Simulation summary

Q: What does HSE06+D3 give for Ba1 Cl1 O1 (C2/m, No. 12)?
A: The average volume per atom is 24.0 Å3/atom.

Q: What does LDA+SOC give for Al1 F6 Fr2 Na1 (Fm-3m, No. 225)?
A: The average volume per atom is 15.6 Å3/atom.

Task: estimate the DFT (PBEsol) result for Ba3 Hf2 O9 Pb1 (P-3m1, No. 164).
Answer: average volume per atom 14.7 Å3/atom

Q: What does hybrid DFT (HSE06) give for Ba1 Mg1 O2 (P4/nmm, No. 129)?
A: The average volume per atom is 15.0 Å3/atom.

Task: estimate the DFT (r2SCAN) result for ordered AlAs0.25Sb0.75 (P3m1, No. 156).
Answer: average volume per atom 27.8 Å3/atom

As measured, PbTe (Fm-3m) has a volume of 33.60 Å³/atom (diffraction).
Q: What does DFT (r2SCAN) give for B1 lead telluride?
A: The average volume per atom is 34.9 Å3/atom.

Measurements on unstrained NaCdPO4 (Pna21) find a volume of 12.71 Å³/atom (diffraction).
Task: estimate the DFT (r2SCAN) result for sodium cadmium phosphate (NaCdPO4) (I-4, No. 82) ((100) in-plane biaxial strain of -1.5%).
Answer: average volume per atom 15.2 Å3/atom

Task: estimate the DFT (LDA) result for Ga1 P1 Sr1 (P4/nmm, No. 129).
Answer: average volume per atom 25.3 Å3/atom